DFT results

We ran r²SCAN+rVV10 on tetragonal K3CoO4 (I-42m) and found that its net magnetic moment μ is 0.0 μB per atom.

When triclinic Ba9Ni (P1) is calculated with GGA-PBEsol, the net magnetic moment μ is 0.0 μB per atom.

We ran r²SCAN+U on monoclinic Fr4MnO4F (P21/m) and found that its net magnetic moment μ is 0.0 μB per atom.

We ran r²SCAN on cubic MgCo2Ge (Fm-3m) and found that its net magnetic moment μ is 0.0 μB per atom.

When trigonal AgI (P-3m1) is calculated with r²SCAN+rVV10, the net magnetic moment μ is 0.0 μB per atom.

We ran r²SCAN+rVV10 on Li5GeN3 (C2221) and found that its net magnetic moment μ is 0.0 μB per atom.

When hexagonal LaNi3Be2 (P6/mmm) is calculated with r²SCAN, the net magnetic moment μ is 0.0 μB per atom.

When hexagonal ScBe2 (P63/mmc) is calculated with rev-vdW-DF2, the net magnetic moment μ is 0.0 μB per atom.

When NaY3Zr2C4 (R-3m) is calculated with r²SCAN, the net magnetic moment μ is 0.0 μB per atom.

We ran r²SCAN+rVV10 on orthorhombic YAlSe3 (Pnma) and found that its net magnetic moment μ is 0.0 μB per atom.

When cubic K2ZrF6 (Fm-3m) is calculated with HSE, the net magnetic moment μ is 0.0 μB per atom.

We ran r²SCAN on tetragonal EuIrAl4Si2 (P4/mmm) and found that its net magnetic moment μ is 0.0 μB per atom. Measurements on EuIrAl4Si2 (P4/mmm) find a saturation moment per atom of 0.875 μB (tetragonal ordered KCu4S3-type, single crystal, 2 K, isothermal magnetization).

When tetragonal CaZrSi (P4/nmm) is calculated with r²SCAN, the net magnetic moment μ is 0.1 μB per atom.

When brownmillerite-type Ca2MnAlO5 is calculated with GGA-PBE, the net magnetic moment μ is 0.0 μB per atom.

When monoclinic AgAuF8 (C2/m) is calculated with GGA-PBE, the net magnetic moment μ is 0.2 μB per atom.

We ran r²SCAN on orthorhombic TlCo4S4 (Cmmm) and found that its net magnetic moment μ is 0.2 μB per atom.

We ran r²SCAN on trigonal Cs4Ni2Co2O9 (P-3m1) and found that its net magnetic moment μ is 0.0 μB per atom.

When monoclinic NiAu(CN)3 (C2/m) is calculated with r²SCAN, the net magnetic moment μ is 0.0 μB per atom.

We ran HSEsol on tetragonal PdPt2S3 (P42/mmc) and found that its net magnetic moment μ is 0.0 μB per atom.

When monoclinic Gd2Ir11B7 (Pm) is calculated with r²SCAN, the net magnetic moment μ is 0.0 μB per atom.

We ran r²SCAN+rVV10 on Th5As6Br2 (C2) and found that its net magnetic moment μ is 0.0 μB per atom.

When tetragonal NpGeO4 (I41/amd) is calculated with GGA-PBE, the net magnetic moment μ is 0.5 μB per atom.

When tetragonal NaGdW2O8 (I-4) is calculated with r²SCAN (remark: the magnetic order is undecided), the net magnetic moment μ is 0.6 μB per atom.

When Ca3Ga2Sn2 (Immm) is calculated with r²SCAN, the net magnetic moment μ is 0.0 μB per atom.

We ran r²SCAN+rVV10 on NbOBrF2 (Pc) and found that its net magnetic moment μ is 0.0 μB per atom.

We ran r²SCAN+rVV10 on orthorhombic Rb2AgAuCl4 (Fmmm) and found that its net magnetic moment μ is 0.0 μB per atom.

We ran r²SCAN on monoclinic K2Cu2Cd(CN)6 (Cm) and found that its net magnetic moment μ is 0.0 μB per atom.

When cubic Mn3Al2Ge3O12 (Ia-3d) is calculated with r²SCAN+U, the net magnetic moment μ is 0.0 μB per atom.

When cubic Zr4Rh5Sn4 (P-43m) is calculated with r²SCAN, the net magnetic moment μ is 0.1 μB per atom.

We ran r²SCAN+rVV10 on trigonal Zr2OCl (P-3m1) and found that its net magnetic moment μ is 0.1 μB per atom.

We ran rev-vdW-DF2 on orthorhombic GeH3Cl (Cmc21) and found that its net magnetic moment μ is 0.0 μB per atom.

When KNiTaS3 (Cmcm) is calculated with GGA-PBE, the net magnetic moment μ is 0.0 μB per atom.